formula & symmetry & system & method & volume per atom [Å³ per atom] & experiment \\
\hline
ordered Sn₀.₅Ge₀.₅Se₀.₂₅S₀.₅Te₀.₂₅ & P1 & - & MACE-MPA-0 (machine-learned potential) & 27.0 & - \\
Cs3Cl2I & P-6m2 & - & MACE-MPA-0 (machine-learned potential) & 48.3 & - \\
LaAlZrO₅ & Amm2 & under 6 GPa pressure & PBEsol & 14.5 & - \\
InAl₂As₃ & P3m1 & - & revPBE+D3(BJ) & 24.6 & - \\
Mn₂PtNi₉ & P4/mmm & - & PET-OMat-S (machine-learned potential) & 11.6 & - \\
La₂ScAlO₆ & R3̄ & -0.8% equibiaxial strain in (0001) & SevenNet-0 (machine-learned potential) & 12.2 & - \\
ordered Hf₀.₇₅Zr₀.₂₅O₂ & P4̄m2 & - & revPBE & 11.6 & - \\
ordered Sn₀.₅Si₀.₅O₂ & P2 & +2% equibiaxial strain in (001) & PBE & 16.3 & - \\
rhombohedral AgBiSe₂ & - & -1.5% uniaxial strain parallel to [0001] & PBE & 25.1 & unstrained AgBiSe2 (R-3m): volume = 24.77 Å³/atom (diffraction) \\
Ge3Si3N8 & P-6 & - & PET-MAD-S 1.6+D3(BJ) (machine-learned potential) & 11.2 & - \\
PbSiN2 & P-6m2 & - & rev-vdW-DF2 & 16.4 & - \\
Ba₂LaSbO₆ & R3̄ & +1% equibiaxial strain in (0001) & LDA & 15.7 & - \\